Simulation summary

Ca2Nb2O7 [P21]
functional: r2SCAN meta-GGA
static dielectric constant: 36.1
measured: static permittivity = 45 (monoclinic, constant strain, 11 component)

NiCu<sub>2</sub> [Cmcm]
functional: EAM (force field)
bulk modulus B: 133 GPa

Hf4CP [I41md]
functional: SevenNet-0 (machine-learned potential)
remark: without LO-TO splitting
highest optical phonon frequency at Γ: 559 cm^-1

EuMg<sub>5</sub> [F-43m]
functional: GGA-PBEsol
average volume per atom: 25.6 A^3/atom
measured: EuMg5 (P63/mmc): volume = 28.07 Å³/atom (diffraction)

Ba<sub>3</sub>Zn<sub>2</sub>Sn<sub>4</sub> [C2/m], under biaxial strain of +1% in the (001) plane
functional: GGA-PBEsol
density of states within about 0.2 eV of the Fermi energy: 0.294 states/eV per atom
strain energy: 1.754 meV atom⁻¹
avg. in-plane stress (+ = tension): 0.891 GPa

Be<sub>5</sub>Fe [F-43m], +3% [001] uniaxial strain
functional: optB88-vdW+SOC
magnetic moment: 0.23 μ_B/atom

PbTiAs<sub>2</sub>O<sub>8</sub> [C2/m], under biaxial strain of +1.5% in the (010) plane
functional: r2SCAN meta-GGA
CBM effective mass: 1.30 m_0

Al<sub>4</sub>P<sub>3</sub>Bi [I-42m]
functional: r²SCAN+D4
CBM effective mass: 0.25 m_0

Ta<sub>3</sub>Ni [Pm-3n]
functional: SevenNet-0 (machine-learned potential)
polycrystalline shear modulus in the Voigt-Reuss-Hill approximation: 43.24 GPa
polycrystalline Young's modulus (Hill): 121.0 GPa
elastic tensor component C<sub>11</sub>: 286.7 GPa
elastic tensor component C<sub>12</sub>: 155.2 GPa
elastic tensor component C<sub>44</sub>: 32.47 GPa
ν<sub>VRH</sub>: 0.399

Sn<sub>3</sub>S<sub>2</sub>Se<sub>4</sub> [P3m1]
functional: PET-MAD-S 1.6+D3(BJ) (machine-learned potential)
ΔE<sub>f</sub>: -0.48 eV per atom

barium zincate (BaZnO<sub>2</sub>) [P3<sub>1</sub>21], under biaxial strain of -0.8% in the (10-10) plane
functional: GGA-PBEsol
strain energy: 0.920 meV atom⁻¹
avg. in-plane stress (+ = tension): -1.002 GPa

GePt2S4Se2 [P3m1]
functional: DFT-LDA
density of states within about 0.2 eV of the Fermi energy: 0.172 states/eV per atom

Co<sub>3</sub>Al<sub>2</sub> [R-3m]
functional: MACE-MPA-0 (machine-learned potential)
average volume per atom: 12.7 A^3/atom

HfPt<sub>2</sub>Se<sub>3</sub>Te<sub>3</sub> [P31m]
functional: r²SCAN+D3(BJ)
average volume per atom: 26.5 A^3/atom

SiTe2 [Pa-3], +0.8% uniaxial strain along [111]
functional: GGA-PBEsol
density of states within about 0.4 eV of the Fermi energy: 0.561 states/eV per atom

silane (SiH<sub>4</sub>) [I-43m], under an applied pressure of 1 GPa
functional: r2SCAN meta-GGA
calculated E<sub>g</sub>: 7.01 eV

TaHg<sub>3</sub> [P-6m2]
functional: HSE06 hybrid DFT
bulk modulus B: 102 GPa

Co2PtNi2Al5 [I4mm]
functional: mBEEF
remark: doubtful: it includes the strain energy of another functional's geometry
ΔE<sub>f</sub>: -0.82 eV per atom

Sc<sub>2</sub>Cu<sub>2</sub>In [P4/mbm]
functional: PET-MAD-S 1.6 (machine-learned potential)
average volume per atom: 17.9 A^3/atom

LiNbPt<sub>2</sub> [P4/mmm], under biaxial strain of +2% in the (001) plane
functional: r2SCAN meta-GGA
density of states within about 0.2 eV of the Fermi energy: 0.590 states/eV per atom
average v<sub>F</sub>: 5.460 10⁵ m/s
strain energy: 7.734 meV atom⁻¹
avg. in-plane stress (+ = tension): 3.813 GPa

CrPd<sub>3</sub> [I4/mmm], under an applied pressure of 2.5 GPa
functional: LAK
density of states within about 0.2 eV of the Fermi energy: 1.166 states/eV per atom
spin polarisation of the electronic states near the Fermi level: 65.37 %
highest spin moment of any atom: 3.493 Bohr magnetons

SrPdP [P6<sub>3</sub>/mmc]
functional: r2SCAN meta-GGA
ΔE<sub>f</sub>: -1.12 eV per atom

TiIr<sub>2</sub>Ga [I4/mmm]
functional: GGA-PBEsol
wavenumber of the lowest-lying optical phonon at the Brillouin zone centre (negative if imaginary): 117.3 cm^-1

UCoAl [P-62m], under biaxial strain of +2.25% in the (0001) plane
functional: rMS-RPBEl
density of states within about 0.2 eV of the Fermi energy: 1.387 states/eV per atom
spin polarisation of the electronic states near the Fermi level: 53.65 %
highest spin moment of any atom: 1.362 Bohr magnetons